Calculated properties

| Crystal | Space group | Case | Theory | Result | expt. |
|---|---|---|---|---|---|
| Mn₆SnGeC₂ | No. 123 | - | GGA-PBE | formation energy from the elements -0.05 eV/atom | - |
| Sr₂ZrHfO₆ | No. 87 | - | GGA-PBEsol | lattice parameter a 5.730 Å; lattice constant c 8.302 Å; volumetric mass density 6.592 g/cc; average nearest-neighbor distance 2.180 Å | - |
| In₃As₂Sb | No. 156 | - | GGA-PBE | cell volume per atom 31.9 Å^3/atom | - |
| cesium manganese iodide | No. 194 | - | r²SCANh | calculated direct gap E_g,dir 3.857 eV; maximum spin magnetic moment on a single atom 4.510 Bohr magnetons | ordered moment = 3.7 μB (for Mn, at a low temperature, by neutron scattering) |
| cesium nickel chloride | No. 194 | -1.2% uniaxial strain along [0001] | MACE-MPA-0+D3(BJ) (machine-learned potential) | cell volume per atom 26.5 Å^3/atom | unstrained CsNiCl3 (P63/mmc): volume = 25.93 Å³/atom (100 K, diffraction) |
| IrMn | No. 123 | -3% uniaxial strain along [110] | MACE-MPA-0 (machine-learned potential) | cell volume per atom 13.4 Å^3/atom | unstrained IrMn (P4/mmm): volume = 13.53 Å³/atom (diffraction) |
| LiPdCu | Imma | - | GGA-PBEsol | lowest zone-centre optic mode frequency (negative when imaginary) 28.19 1/cm | - |
| GaAlNP | Pmm2 | -1% biaxial strain in the (010) plane | MACE-MPA-0 (machine-learned potential) | strain energy 1.714 meV per atom; average in-plane stress (σ_xx + σ_yy)/2 (tensile > 0) -1.772 GPa | - |
| Ga2AlAs3 | P3m1 | -1.5% biaxial strain in the (0001) plane | GGA-PBEsol | out-of-plane strain normal to (0001) 0.790 % | - |
| 2H-SiGe | - | +2% uniaxial strain along [1-100], other dimensions held | Tersoff (force field) | lowest zone-centre optic mode frequency (negative when imaginary) 123.6 1/cm | - |
| PdAu₄Cu₃Sn₄ | No. 12 | - | r²SCAN | lattice parameter a 5.807 Å; b lattice parameter 13.02 Å; lattice constant c 5.822 Å; volumetric mass density 11.79 g/cc; average nearest-neighbor distance 2.700 Å; cell angle beta (conventional cell) 93.27 deg | - |
| Ge₂HfZrO₆ | No. 123 | - | SevenNet-0 (machine-learned potential) | lowest zone-centre optic mode frequency (negative when imaginary) -294.4 1/cm | - |